Calculated properties

With hybrid DFT (HSE06), we obtain for CaCu₂SiS₄ [I4̄2m, no. 121] a formation energy of -1.01 eV per atom. With LMBJ, we obtain for In₂TiCl₆ [C2/m, no. 12] (remark: doubtful) a hole mass (harmonic mean over directions) of 0.858 m_e. Calculations on RbLiSnCl₆ [P312, no. 149] (P = 4 GPa) with HISS yield a calculated band gap of 5.02 eV. With WC, we obtain for V₄InGaC₂ [P6̄m2, no. 187] a volume of 12.3 Å³ per atom. With HISS+SOC, we obtain for As₄Te₅ [P2₁/m, no. 11] a calculated smallest direct gap of 1.218 eV. With SevenNet-0 (machine-learned potential), we obtain for Sr₂LuSbO₆ [C2/m, no. 12] a formation energy of -2.77 eV per atom. Calculations on 1T-VSe₂ (+1.5% shear deformation between [11̄00] and [112̄0]) with DFT (LDA) yield a density of states within about 0.2 eV of the Fermi level of 0.737 states/eV per atom, a mean Fermi velocity of 3.262 10⁵ m/s, a spin polarisation near the Fermi level of 0.89 % and a largest spin moment on one atom of 0.155 μB. Calculations on CaMgTe₂ [R3̄m, no. 166] with PBEsol on HSE06 bands with spin–orbit coupling yield a hole mobility at 300 K (in the basal plane) of 40.47 cm²/(V s), a hole mobility at 300 K (along c) of 75.96 cm²/(V s), a hole mobility at 300 K (in the strained plane, on average) of 40.47 cm²/(V s) and a hole mobility at 300 K (normal to the strained plane) of 75.96 cm²/(V s). With DFT (LDA), we obtain for SnMo2S5Se [Cm] a volume of 19.5 Å³ per atom. With DFT (PBEsol), we obtain for Ti₄CoNi₇ [P2/m, no. 10] a density of states within about 0.4 eV of the Fermi level of 1.305 states/eV per atom, a shear modulus (Hill average) of 105.6 GPa, a Young's modulus (Hill average) of 270.9 GPa, a highest zone-centre vibration of the computed cell of 419.2 cm⁻¹, a Poisson's ratio (Hill average) of 0.283 and a longitudinal speed of sound in a polycrystal of 6.774 km/s. Calculations on Ni3Sn-type Ni₃In (+1.5% equibiaxial strain in (112̄0)) with HISS (remark: doubtful: the cell isn't fully relaxed) yield a calculated band gap of 0.00 eV. Measurements on unstrained Ni3In (P63/mmc) find a band gap of 0 eV (a metal, no gap). With DFT (PBEsol), we obtain for RbY₂TlSe₄ [P6̄m2, no. 187] a lowest optical phonon at the zone centre (negative if imaginary) of 37.93 cm⁻¹, a mean electronic relative permittivity of 6.862, a long-wavelength refractive index (mean over directions) of 2.620 and a birefringence (extraordinary less ordinary index) of -0.167. Calculations on CsLi₂TeCl [I4mm, no. 107] with DFT (r2SCAN) yield a formation energy of -1.58 eV per atom. With DFT (r2SCAN), we obtain for La₃YSc₄S₁₂ [Pm, no. 6] a hole mass (harmonic mean over directions) of 0.500 m_e. Calculations on Au2AgSn2 [P-3m1] (on the lattice of Pd2AgSn2) with optB88-vdW (remark: doubtful) yield a density of states within about 0.2 eV of the Fermi level of 0.334 states/eV per atom. Calculations on Zr₄NiCu [P4/mmm, no. 123] with DFT (PBEsol) yield a formation energy of -0.21 eV per atom. With DD-RSH-CAM, we obtain for Li₂TiN₂ [P3̄m1, no. 164] (ε_[11̄00] = +1.2%, uniaxial) a calculated band gap of 2.20 eV. Calculations on MgZr₂Si [P4/mmm, no. 123] with DFT (LDA) yield a formation energy of -0.34 eV per atom. Calculations on Rb₃ClIBr [Imm2, no. 44] with rev-vdW-DF2 (remark: doubtful: it includes the strain energy of another functional's geometry) yield an energy of mixing from Rb3ClBr2 and Rb3ClI2 in the Immm structure of 5.422 meV/atom. With DFT (PBEsol), we obtain for LaAg₂In₂ [Fmmm, no. 69] a calculated band gap of 0.00 eV. With DFT (r2SCAN), we obtain for Sc₂NbZn [P4/mmm, no. 123] (-1.2% equibiaxial strain in (100)) a density of states within about 0.2 eV of the Fermi level of 0.779 states/eV per atom, a mean Fermi velocity of 3.343 10⁵ m/s, an energy relative to the unstrained cell of 3.159 meV/atom and a mean in-plane stress, positive in tension of -2.203 GPa. With DFT (PBEsol), we obtain for Hf10ZnCd [I4/mmm] a volume of 20.8 Å³ per atom. Calculations on GaAl2N2P [Cm] (+2.4% biaxial strain in the (100) plane, other dimensions held) with PET-OMat-S (machine-learned potential) yield an energy relative to the unstrained cell of 14.95 meV/atom and a mean in-plane stress, positive in tension of 6.853 GPa. With hybrid DFT (HSE06), we obtain for MoPd3 [P63/mmc] a lowest optical phonon at the zone centre (negative if imaginary) of 93.17 cm⁻¹. Calculations on KAgAu₂Se₂ [C2/m, no. 12] with DFT (PBEsol) yield a transverse speed of sound in a polycrystal of 1.069 km/s and an elastic Debye temperature of 117.9 K. With hybrid DFT (HSE06), we obtain for GeCu₂O₄ [Fddd, no. 70] (ε_biax = +2% in the (110) plane, all other strains zero) a lowest optical phonon at the zone centre (negative if imaginary) of 118.8 cm⁻¹. With OFR2, we obtain for cubic LaOF [F4̄3m, no. 216] a volume of 15.4 Å³ per atom. In the lab, LaOF (R-3m) shows a volume of 15.96 Å³/atom (diffraction). Calculations on LaYO₂BrI [Imm2, no. 44] with DFT (LDA) yield an energy of mixing from Y2O2BrI and La2O2BrI in the P4mm structure of 13.92 meV/atom. Calculations on Sn₃Pb₅O₁₂ [P1, no. 1] with DD-r²SCANH+SOC yield a calculated band gap of 1.98 eV. Calculations on RbCoF₆ [R3̄m, no. 166] with r²SCAN+rVV10 yield a largest spin moment on one atom of 1.453 μB. Calculations on Tl₃TaS₄ [I4̄3m, no. 217] with SOGGA11 yield a formation energy of -0.71 eV per atom. With DFT (LDA), we obtain for V₂CGa MAX phase (remark: doubtful: it includes the strain energy of another functional's geometry) a formation energy of -0.59 eV per atom.